trigonal CrNiTe2 (space group P-3m1) | PBE | electronic density of states near the Fermi level (within about 0.2 eV): 0.634 states/eV per atom | mean magnitude of the group velocity on the Fermi surface: 3.918 10⁵ m/s | spin polarization ratio near the Fermi energy: 36.05 % | maximum site-projected spin moment: 2.652 μ_B
fcc Ir (space group Fm-3m) | optB88-vdW | electronic density of states near the Fermi level (within about 0.2 eV): 0.991 states/eV per atom | mean magnitude of the group velocity on the Fermi surface: 7.503 10⁵ m/s | Voigt–Reuss–Hill shear modulus: 212.4 GPa | aggregate Young's modulus Y (VRH): 528.1 GPa | elastic modulus C11: 568.6 GPa | elastic modulus C12: 229.3 GPa; vs lab value: shear modulus = 210 GPa (fcc, 293 K), Young's modulus = 520 GPa (291 K), C11 = 600 GPa (fcc, single crystal, 298 K), C12 = 242 GPa (fcc, 298 K)
cubic Laves phase CaPd2, P = 1.5 GPa | AM05 | electronic density of states near the Fermi level (within about 0.2 eV): 0.578 states/eV per atom
hexagonal Hf4AlGeC2 (space group P-6m2) | PBE | electronic density of states near the Fermi level (within about 0.2 eV): 0.350 states/eV per atom
trigonal Hf2TaS3Se3 (space group P3m1), -1.2% (0001) biaxial strain | r2SCAN+rVV10 | electronic density of states near the Fermi level (within about 0.2 eV): 0.263 states/eV per atom
hexagonal CoNi2Cu (space group P-6m2) | r2SCAN | electronic density of states near the Fermi level (within about 0.2 eV): 0.986 states/eV per atom | mean magnitude of the group velocity on the Fermi surface: 3.473 10⁵ m/s | spin polarization ratio near the Fermi energy: -70.27 % | maximum site-projected spin moment: 1.992 μ_B
tetragonal Ba2PbSnO6 (space group P4/mmm), uniaxial strain ε = +1% along [110] | r2SCAN (remark: doubtful: the average over energy may be far from the value at the Fermi level itself, and can even change the other way) | electronic density of states near the Fermi level (within about 0.2 eV): 0.194 states/eV per atom
orthorhombic Ni3Cu3Sn2 (space group Pmm2) | r2SCAN+rVV10 | electronic density of states near the Fermi level (within about 0.2 eV): 0.515 states/eV per atom
tetragonal LaMn2Si2 (space group I4/mmm) | r2SCAN | electronic density of states near the Fermi level (within about 0.2 eV): 0.610 states/eV per atom | spin polarization ratio near the Fermi energy: -41.61 % | maximum site-projected spin moment: 2.349 μ_B; vs lab value: ordered moment = 2.74 μB (for Mn, 4.2 K, neutron powder diffraction)
orthorhombic TiAl3 (space group Pmm2) | PBEsol | electronic density of states near the Fermi level (within about 0.2 eV): 0.664 states/eV per atom | mean magnitude of the group velocity on the Fermi surface: 4.475 10⁵ m/s | relative total energy (C2/m phase taken as zero): -90.08 meV/atom
CoAuSb4 (space group C2/m), on the lattice of CoAuBi4 | LDA | electronic density of states near the Fermi level (within about 0.2 eV): 0.640 states/eV per atom
orthorhombic VNbSe4 (space group Cmmm) | LDA | electronic density of states near the Fermi level (within about 0.2 eV): 0.737 states/eV per atom | spin polarization ratio near the Fermi energy: 11.44 % | maximum site-projected spin moment: 0.265 μ_B
Ni3Au3Sn2 (space group R-3m) | PBEsol | electronic density of states near the Fermi level (within about 0.2 eV): 0.466 states/eV per atom
trigonal PtBi2 (space group P31m) | LDA | electronic density of states near the Fermi level (within about 0.2 eV): 0.391 states/eV per atom | relative total energy (Pa-3 phase taken as zero): 29.61 meV/atom
GeScGaS4 (space group R3m), on the lattice of GeScSbS4 | r2SCAN | electronic density of states near the Fermi level (within about 0.2 eV): 0.162 states/eV per atom
tetragonal VAl (space group P4/mmm), with the lattice vectors of TiAl | PBE | electronic density of states near the Fermi level (within about 0.2 eV): 0.862 states/eV per atom | mean magnitude of the group velocity on the Fermi surface: 3.178 10⁵ m/s | maximum site-projected spin moment: 0.002 μ_B
hexagonal TaWN2 (space group P-6m2) | PBE | electronic density of states near the Fermi level (within about 0.2 eV): 0.403 states/eV per atom | mean magnitude of the group velocity on the Fermi surface: 5.725 10⁵ m/s
monoclinic Pd3Ag3Sn2 (space group Pm) | r2SCAN | electronic density of states near the Fermi level (within about 0.2 eV): 0.411 states/eV per atom
WRuAgAl (space group F-43m) | PBE (remark: doubtful) | electronic density of states near the Fermi level (within about 0.2 eV): 0.350 states/eV per atom
trigonal RhPt2Ni (space group P3m1) | PBEsol | electronic density of states near the Fermi level (within about 0.2 eV): 1.772 states/eV per atom | mean magnitude of the group velocity on the Fermi surface: 2.762 10⁵ m/s | spin polarization ratio near the Fermi energy: -27.39 % | maximum site-projected spin moment: 0.883 μ_B
rhombohedral NbTi3C4 (space group R-3m), -2% (0001) biaxial strain | LDA | electronic density of states near the Fermi level (within about 0.2 eV): 0.252 states/eV per atom | elastic strain energy: 15.95 meV/atom | mean in-plane stress σ∥ (positive = tensile): -13.01 GPa
Sn2HgSeTe2 (space group P-3m1), -1.5% biaxial strain in the (0001) plane, other dimensions held | WC | electronic density of states near the Fermi level (within about 0.2 eV): 0.376 states/eV per atom
monoclinic MnFe3 (space group C2/m) | LDA | electronic density of states near the Fermi level (within about 0.2 eV): 1.633 states/eV per atom | mean magnitude of the group velocity on the Fermi surface: 2.948 10⁵ m/s
AuBiTe2 (space group P3m1) | r2SCAN | electronic density of states near the Fermi level (within about 0.2 eV): 0.247 states/eV per atom
cubic KBi2 (space group Fd-3m), +1.2% (001) biaxial strain | rSCAN (remark: doubtful) | electronic density of states near the Fermi level (within about 0.2 eV): 0.594 states/eV per atom
delafossite PtCoO2 | PBE (remark: doubtful) | electronic density of states near the Fermi level (within about 0.2 eV): 0.194 states/eV per atom
tetragonal BiNbSe4 (space group P-4m2) | PBEsol (remark: doubtful) | electronic density of states near the Fermi level (within about 0.2 eV): 0.345 states/eV per atom
WMoN2 (space group P-3m1), -1% biaxial strain in the (0001) plane | PBEsol (remark: doubtful: the k-mesh, or the interpolation on it, may be too coarse) | electronic density of states near the Fermi level (within about 0.2 eV): 0.457 states/eV per atom
TiPdSi2 (space group Pmc21), +3% biaxial strain in the (001) plane | r2SCAN (remark: doubtful: the average over energy may be far from the value at the Fermi level itself, and can even change the other way) | electronic density of states near the Fermi level (within about 0.2 eV): 0.356 states/eV per atom
monoclinic InAl6 (space group C2/m) | PBE (remark: doubtful: the k-mesh, or the interpolation on it, may be too coarse) | electronic density of states near the Fermi level (within about 0.2 eV): 0.396 states/eV per atom
TaNbC2 (space group R-3m), +3.6% biaxial strain in the (0001) plane, other dimensions held | PBE | electronic density of states near the Fermi level (within about 0.2 eV): 0.379 states/eV per atom | mean magnitude of the group velocity on the Fermi surface: 6.770 10⁵ m/s | elastic strain energy: 61.44 meV/atom | mean in-plane stress σ∥ (positive = tensile): 22.58 GPa
TiGe2TaO6 (space group Fm-3m), at 4 GPa | PBE | electronic density of states near the Fermi level (within about 0.2 eV): 0.427 states/eV per atom